First-principles data

r2SCAN gives NiCuSn2 [P-3m1] an E_f of -0.1 eV/atom.

r2SCAN+D3(BJ) gives 2H-SnS2 [P-3m1] (-3% biaxial strain in the (0001) plane, other dimensions held) a directionally averaged hole effective mass (harmonic mean) of 0.528 m_0, a strain energy of 24.30 meV per atom and an average in-plane normal stress (+ tensile, − compressive) of -6.021 GPa.

LDA predicts that fcc iridium [Fm-3m, No. 225] ((001) plane strained biaxially by +1.5%) has an average volume per atom of 14 Å3/atom. When unstrained Ir (Fm-3m) is measured, the volume is 14.15 Å³/atom (diffraction).

PBEsol gives caesium silver antimony chloride double perovskite [Fm-3m, No. 225] a static refractive index n(0) averaged over directions of 2.201 and a ne − no of 0.000.

PBEsol predicts that Li2CAs2 [I4/mmm] has a calculated minimum direct band gap of 0.684 eV.

MACE-MPA-0 (machine-learned potential) gives GaB2N2P [P3m1] an elastic constant C44 of 98.37 GPa, a νH of 0.312, a Vickers hardness (empirical model) of 11.87 GPa, a speed of sound (longitudinal, polycrystalline) of 8.245 km s⁻¹, a polycrystalline transverse sound velocity of 4.309 km s⁻¹ and a Debye temperature ΘD from the average sound velocity of 670.0 K.

PBEsol gives NbCo2Ga [P4/mmm, No. 123] an intrinsic resistivity at 300 K of 17 μΩ cm.

LDA gives Sr4TeO3 [Pm-3m, No. 221] an E_f of -2.1 eV/atom.

optB88-vdW predicts that zincblende zinc(II) oxide ((001) plane strained biaxially by +0.75%) has a strain energy of 0.278 meV per atom and an average in-plane normal stress (+ tensile, − compressive) of 0.468 GPa.

PBEsol predicts that TiNbMoC2 [R3m, No. 160] has a ρ0λ within the basal plane of 14.65 10⁻¹⁶ Ω m², an out-of-plane (c-axis) ρλ product of 14.67 10⁻¹⁶ Ω m², a νH of 0.261, a speed of sound (longitudinal, polycrystalline) of 7.676 km s⁻¹, a polycrystalline transverse sound velocity of 4.362 km s⁻¹ and a Debye temperature ΘD from the average sound velocity of 632.3 K.

PBEsol gives KNa [Pm-3m] a bulk modulus K of 5 GPa.

PBEsol predicts that body-centered tetragonal indium metal ((001) plane strained biaxially by +1%) has a ρ0λ within the basal plane of 6.871 10⁻¹⁶ Ω m², an out-of-plane (c-axis) ρλ product of 7.546 10⁻¹⁶ Ω m², a strain energy of 0.493 meV per atom and an average in-plane normal stress (+ tensile, − compressive) of 0.476 GPa.

PET-MAD-S 1.6 (machine-learned potential) gives AlB2-type titanium diboride (-1.2% strain applied along the [1-100] axis) a strain energy of 2.124 meV per atom and a uniaxial stress (tension positive) of -6.592 GPa.

PBEsol predicts that TiRhCoAl [P4mm, No. 99] has an E_f of -0.7 eV/atom.

PBEsol predicts that magnesium dicarbide (MgC2) [I4/mmm, No. 139] has a bulk modulus K of 74 GPa.

optB86b-vdW predicts that rutile germanium oxide [P4_2/mnm, No. 136] ((100) plane strained biaxially by +1.5%) has a calculated electronic band gap of 1.3 eV. When unstrained GeO2 (rutile, P42/mnm) is measured, the band gap is 4.68 eV.

PBEsol gives AlB2-type NbB2 [P6/mmm] (at 6 GPa) a bulk modulus K of 327 GPa.

HSE06@PBE gives CaWO4 [I41/a] a calculated electronic band gap of 5.9 eV.

HSE06 gives carborundum (SiC) [P3m1, No. 156] a calculated electronic band gap of 1.5 eV. Measurements on SiC (6H, P63mc) find a band gap of 3.0 eV (300 K, indirect).

PBEsol gives hexagonal close-packed lanthanum metal (remark: doubtful) a Fermi velocity averaged over the Fermi surface of 3.356 10⁵ m/s.

PBEsol gives epsilon-tantalum mononitride [P-62m, No. 189] (applied [11-20]–[1-100] shear of +3%) a λ of 0.115 and an electronic mean free path at T = 300 K of 32.74 nm.

PBEsol predicts that HfSiC2 [P-4m2, No. 115] (+2% (001) biaxial strain, out-of-plane dimension fixed) has a calculated electronic band gap of 0.0 eV.

PBEsol gives RuCuAl4 [I422, No. 97] an average volume per atom of 15 Å3/atom.

PBEsol predicts that rocksalt zirconium monocarbide [Fm-3m, No. 225] (at 4 gigapascals) (remark: without LO-TO splitting) has a highest Γ-point phonon frequency of 456 cm-1. Measurements on ZrC (Fm-3m) at ambient pressure find a zone-centre TO phonon of 13 THz (zone-centre optical mode, TO and LO not distinguished).

PET-OMat-S (machine-learned potential) predicts that rhombohedral aluminium carbide (remark: without LO-TO splitting) has a highest Γ-point phonon frequency of 824 cm-1. When it is measured, the highest zone-centre phonon is 864 cm⁻¹ (the highest of six Raman-active modes, at room temperature, by Raman spectroscopy, on a powder).

PBEsol predicts that TiSiC2 [R3m] (+2% biaxial strain in the (0001) plane, other dimensions held) (remark: doubtful) has a strain energy of 11.82 meV per atom.

LDA gives fluorite-type barium dichloride an average volume per atom of 30 Å3/atom. In experiments on BaCl2 (Fm-3m), the volume is 32.95 Å³/atom (diffraction).

PET-OMAD-S (machine-learned potential) gives CsCl-type RhY an E_f of -0.8 eV/atom. As measured, it has a formation enthalpy of -152 kJ/mol, or -0.789 eV/atom.

LAK predicts that HgZnAs [F-43m, No. 216] has a density of states N(E) averaged over approximately EF ± 0.2 eV of 0.550 states/eV per atom and a Fermi velocity averaged over the Fermi surface of 7.084 10⁵ m/s.

LDA predicts that MgZn2O3 [I4/mmm, No. 139] (-2.25% strain applied along the [001] axis) has an electron effective mass of 0.25 m_0.

PET-OMat-S (machine-learned potential) gives TaNbC2 [P-6m2, No. 187] an elastic constant C44 of 118.7 GPa and a νH of 0.385.

SCAN predicts that Cu2TlS2 [I4/mmm, No. 139] has a density of states N(E) averaged over approximately EF ± 0.2 eV of 0.521 states/eV per atom.